First-principles data

Crystal & Symmetry & System & Functional & Remark & Result & experiment \\
\hline
Cs$_2$PbSnI$_6$ & P$\bar{3}$m1, #164 & - & HSE06 & - & calculated smallest direct band-gap energy E$_g$,dir 3.20 eV; D$_{calc}$ 4.48 g/cc & Cs2PbSnI6 (alloy, Pnma): band gap = 1.35 eV (film, optical absorption onset) \\
Cs$_3$VI$_2$Br$_3$ & Cmcm, #63 & - & r2SCAN+U & - & largest site-resolved magnetic moment 2.53 Bohr magnetons; volume magnetization μ$_{0M}$ 0.00 T; energy of the lowest non-ferromagnetic order relative to the ferromagnetic state -88 meV per magnetic atom & - \\
LaHSe & P6$_3$/mmc, #194 & - & r2SCAN & - & magnetic moment 0.00 μB per atom & - \\
Lu$_2$CoSi$_3$ & P6/mmm, #191 & - & r2SCAN & - & magnetic moment 0.00 μB per atom & - \\
LaCoZn$_2$ & Cmcm, #63 & - & PBE & - & bulk elastic modulus 72 GPa & - \\
ZnHfO$_3$ & R3c, #161 & - & r2SCANh & - & heat of formation -2.90 eV atom⁻¹ & - \\
CsZnMoF$_6$ & Imma, #74 & - & r2SCAN+U & the magnetic order is undecided & magnetic moment 0.33 μB per atom & - \\
strontium manganese trioxide & C222$_1$, #20 & - & PBEsol & - & heat of formation -2.39 eV atom⁻¹ & - \\
Li$_2$V$_2$O$_5$(SO$_4$) & Cm, #8 & NM calculation & r2SCAN+U & - & D$_{calc}$ 2.50 g/cc & - \\
PaFe & Cmcm, #63 & - & r2SCAN & - & heat of formation -0.01 eV atom⁻¹ & - \\
K$_2$HfI$_6$ & Fm$\bar{3}$m, #225 & - & r2SCAN+rVV10 & - & mean atomic volume 41.3 Å^3/atom & - \\
CaEuAlO$_4$ & I4mm, #107 & - & r2SCAN & - & D$_{calc}$ 5.84 g/cc; energy above the lowest-energy combination of other phases 19 meV/atom; atomization energy per atom 6.00 eV atom⁻¹ & - \\
Li$_2$BaAs$_2$ & P4/mmm, #123 & - & HSEsol & - & heat of formation -0.90 eV atom⁻¹ & - \\
Ho$_6$Rh$_2$Au & P$\bar{6}$, #174 & - & r2SCAN & - & D$_{calc}$ 10.58 g/cc; energy above the lowest-energy combination of other phases 76 meV/atom; total density of states (TDOS) at E$_F$ 0.94 per eV per atom & - \\
lithium aluminum disulfide & I$\bar{4}$2d, #122 & gap: HSE06, wavelength: 589, thickness: 500 & an independent-particle absorption spectrum (r2SCAN+rVV10, shifted to HSE06's gap) & - & calculated absorption onset relative to the band gap 0.72 eV; polarization-dependent absorption edge shift 0.19 eV; absorption coefficient at 589 nm 0.00 per μm; photovoltaic efficiency limit for an absorber thickness of 500 nm 0.0 %; index of refraction n for 589 nm light 2.09; birefringence at 589 nm 0.011 & - \\
AuInSe$_2$ & Pccm, #49 & - & r2SCAN+rVV10 & - & heat of formation -0.43 eV atom⁻¹ & - \\